First-principles data

With HSE06, we obtain for Y6RuBr10 (P-1) a theoretical band gap of 0.7 eV.

With r2SCAN+rVV10, we obtain for Y2Ag3ScTe6 (C2/m) a theoretical band gap of 0.8 eV.

With HSE06, we obtain for NiSbF (Pmmn) a theoretical band gap of 0.0 eV.

Calculations on YCoIn (C2/m) with r²SCAN yield a theoretical band gap of 0.0 eV.

Calculations on NaWF6 (P-1) with HSE06 yield a theoretical band gap of 2.2 eV.

With HSE06, we obtain for Na4DySc3Te8 (R-3m) (remark: 4f levels left out) a theoretical band gap of 1.5 eV.

Calculations on SrCuGe2 (Cmcm) with r²SCAN yield a theoretical band gap of 0.0 eV.

Calculations on CaSb4O4(SO4)2(OH)2·2H2O (C2/c) with HSE06 yield a theoretical band gap of 4.9 eV.

Calculations on Na5SiAs3 (P21/c) with r²SCAN yield a theoretical band gap of 1.4 eV.

Calculations on Mg2(SO3)(SO4) (P-1) with HSE06 yield a theoretical band gap of 6.6 eV.

With r²SCAN, we obtain for Cu2GeSe4 (I-42m) a theoretical band gap of 0.0 eV.

With HSE06, we obtain for C12H12N2O2S2Zn (Fdd2) a theoretical band gap of 3.1 eV.

Calculations on La2Ag3ZnAl4 (P-4m2) with r²SCAN yield a theoretical band gap of 0.0 eV.

With r²SCAN, we obtain for V8AlGe2 (C2/m) a theoretical band gap of 0.0 eV.

With r2SCAN+rVV10, we obtain for Ag4AuBr5 (R3m) a theoretical band gap of 0.3 eV.

With HSE06, we obtain for CH7N5O3 (P-1) a theoretical band gap of 5.2 eV.

Calculations on CaInSb (I4/mmm) with HSE06 yield a theoretical band gap of 0.0 eV.

Calculations on Yb4Ge3O9F6 (Cmcm) with HSE06 yield a theoretical band gap of 4.6 eV.

With r²SCAN, we obtain for BaPdSn2 (Cmcm) a theoretical band gap of 0.0 eV.

Calculations on ordered Ta0.5Nb0.5C (R3m) with r²SCAN yield a theoretical band gap of 0.0 eV.

With r2SCAN+rVV10, we obtain for Tl2Sc2HfTe6 (C2/m) a theoretical band gap of 0.6 eV.

With HSE06, we obtain for FeGe (I4/mmm) a theoretical band gap of 0.0 eV. As measured, FeGe (hexagonal kagome (CoSn type), P6/mmm) has a band gap of 0 eV (metallic, no gap).

Calculations on KVBrCl4 (C2/m) with HSE06 yield a theoretical band gap of 2.3 eV.

Calculations on SmTe2 (P4/nmm) with HSE06 (remark: 4f levels left out) yield a theoretical band gap of 0.0 eV.

With HSE06, we obtain for CuSe3Br (Pmna) a theoretical band gap of 1.9 eV. Experimentally, CuSe3Br (phase not stated) has an optical gap of 2.0 eV (single crystal, 298 K, approximate value, spectral reflectance).

Calculations on Rb3InBr4 (I4/mmm) with HSE06 yield a theoretical band gap of 3.3 eV.

Calculations on FePO4 (Cmcm) with GW (G0W0@r2SCAN) yield a theoretical band gap of 3.4 eV.

Calculations on KSmGeSe4 (P21) with HSE06 (remark: 4f levels left out) yield a theoretical band gap of 2.5 eV. In the lab, it shows a band gap of 2.2 eV.

With HSE06, we obtain for CsRbAg2HfSe4 (P2) a theoretical band gap of 2.7 eV.

Calculations on C4H6N10 (P21/c) with HSE06 yield a theoretical band gap of 2.3 eV.

With r²SCAN, we obtain for CrRu2Zn (P4/mmm) a theoretical band gap of 0.0 eV.

Calculations on simple hexagonal Sn with HSE06 yield a theoretical band gap of 0.0 eV. In the lab, Sn (Fd-3m) shows a band gap of 0 eV (at an unstated temperature).